Q: What does PBEsol give for GaZn₂NaO₄ [I4̄2m] (+2% biaxial strain in the (110) plane)?
A: The volume per atom is 12.5 Å3/atom.

Q: What does r2SCAN+D3(BJ)-ATM give for Pd₃W [I4/mmm] (at 5 GPa)?
A: The volume per atom is 14.4 Å3/atom.

Task: estimate the RPA@r2SCAN result for Pd2GeSi [Fm-3m].
Answer: ΔE_f -0.17 eV atom⁻¹

Q: What does PBEsol give for Cu₂RhSc [P4/mmm]?
A: The resistivity ρ at 300 K is 10.7 micro-ohm cm.

Q: What does HSE06 give for Al₂InNP₂ [Cm]?
A: The volume per atom is 17.9 Å3/atom.

Q: What does BEEF-vdW give for Ru₂YLaSi₂ [P4mm]?
A: The density of electronic states g(E) within roughly 0.2 eV on either side of the Fermi level is 0.752 states/eV per atom.

Task: estimate the PBEsol result for ordered Rb₀.₅K₀.₅ZnP [P3̄m1].
Answer: C13 10.69 GPa, C33 53.29 GPa, C44 17.47 GPa, Poisson's ratio ν_H in the Hill approximation 0.215, longitudinal wave velocity of the polycrystalline aggregate 4.675 km/s and shear sound speed (polycrystalline) 2.816 km/s

Task: estimate the HSE06 result for ordered Hf₀.₅Ti₀.₅Al [P4/mmm].
Answer: computed electronic band gap 0.00 eV

Task: estimate the PBEsol result for Al₂RhRu₂Ta [P4mm].
Answer: lowest zone-center optical phonon frequency (negative if imaginary) 98.96 cm^-1, phonon contribution to the basal-plane electrical resistivity at 300 K 29.85 micro-ohm cm, c-axis resistivity due to electron-phonon scattering at 300 K 62.17 micro-ohm cm, dimensionless electron–phonon coupling λ_el-ph 0.636 and mean free path l_e of conduction electrons at 300 K 10.75 nm

Q: What does PBEsol give for V₃Si₂ [P4/mbm] (remark: without LO-TO splitting)?
A: The highest-frequency Γ mode without LO–TO splitting is 517 cm^-1.

Q: What does optB88-vdW give for Nb7Au [P4/mmm] (at 16 GPa)?
A: The density of electronic states g(E) within roughly 0.2 eV on either side of the Fermi level is 0.855 states/eV per atom.

Task: estimate the PBEsol result for GaCoPdTi [F4̄3m].
Answer: ΔE_f -0.54 eV atom⁻¹

Task: estimate the LDA result for cubic GaN.
Answer: relative energy vs. the wurtzite polymorph 7.10 meV atom⁻¹

Q: What does r²SCAN give for ZnNaRbF₆ [P312] (remark: doubtful: two programs disagree under PBEsol)?
A: The density of electronic states g(E) within roughly 0.2 eV on either side of the Fermi level is 1.222 states/eV per atom.

Q: What does SevenNet-0 (machine-learned potential) give for NiNb₁₁ [Immm]?
A: The shear modulus (VRH average) is 13.31 GPa, the polycrystalline Young's modulus (Hill) is 38.95 GPa, the Poisson's ratio ν_H in the Hill approximation is 0.464, the longitudinal wave velocity of the polycrystalline aggregate is 4.815 km/s, the shear sound speed (polycrystalline) is 1.255 km/s and the Θ_D (elastic) is 163.7 K.

Q: What does HSE06 give for Zn₃GeN [Pm3̄m]?
A: The density of electronic states g(E) within roughly 0.2 eV on either side of the Fermi level is 0.405 states/eV per atom.

Q: What does TASK give for TlSrCsI₆ [P312] (on the lattice of CsSrInI6)?
A: The computed minimum vertical band gap is 1.567 eV.

Task: estimate the HSE06 result for AlCuPtNi [Pmmm] (on the lattice of AgPtCuAl) (remark: doubtful; without LO-TO splitting).
Answer: highest-frequency Γ mode without LO–TO splitting 209 cm^-1

Task: estimate the r2SCANh result for Zn₂SnCdTe₄ [I4̄] (+0.75% uniaxial strain along [001]).
Answer: computed minimum vertical band gap 1.907 eV, strain energy 0.110 meV atom⁻¹ and axial stress under uniaxial loading (tensile positive) 0.137 GPa

Q: What does r2SCAN+rVV10 give for Co₇Ti [Fm3̄m] (remark: doubtful)?
A: The volume per atom is 11.2 Å3/atom.

Q: What does rVV10 give for ZrMn2S6 [P-3m1]?
A: The lowest zone-center optical phonon frequency (negative if imaginary) is 29.01 cm^-1.

Q: What does PET-OMat-S (machine-learned potential) give for CaHg2 [Imma]?
A: The volume per atom is 26.5 Å3/atom.

Q: What does r2SCAN+SOC give for InZn₂LaMg [F222]?
A: The computed electronic band gap is 0.00 eV.

Task: estimate the PET-OMat-S (machine-learned potential) result for Zr5Cd [Cmmm].
Answer: volume per atom 22.7 Å3/atom

Task: estimate the SevenNet-l3i5 (machine-learned potential) result for V₂HfC₂ [R3̄m].
Answer: shear modulus (VRH average) 101.2 GPa, polycrystalline Young's modulus (Hill) 253.7 GPa, C11 388.5 GPa, C12 133.4 GPa, C13 86.92 GPa and C33 224.5 GPa

Task: estimate the r²SCAN result for Al₆Ir₂CoTi₃ [Cmmm].
Answer: first-shell Ir bond distance (max.) 2.907 Å

Task: estimate the LDA result for Pt3Ni2 [C2/m].
Answer: magnetization M 0.36 Bohr magnetons per atom

Q: What does r²SCAN give for cubic ZrBaO₃ (+3% shear strain between [110] and [001])?
A: The strain energy is 3.801 meV atom⁻¹ and the tangential stress is 2.731 GPa.

Q: What does PBEsol give for Co2CuAl [Fm-3m] (remark: without LO-TO splitting)?
A: The highest-frequency Γ mode without LO–TO splitting is 348 cm^-1.

In the lab, unstrained BaO (Fm-3m) shows a highest zone-centre phonon of 146 cm⁻¹ (infrared TO mode).
Task: estimate the WC result for NiAs-type BaO [P63/mmc] (-1.2% uniaxial strain along [1-100]) (remark: without LO-TO splitting).
Answer: highest-frequency Γ mode without LO–TO splitting 431 cm^-1

Q: What does PBEsol give for Sn₂AgPd₂ [P3̄m1]?
A: The compression modulus is 113 GPa.

Task: estimate the PBEsol result for ordered Ge₀.₄₃₇₅Si₀.₅₆₂₅ [P3m1].
Answer: volume per atom 21.1 Å3/atom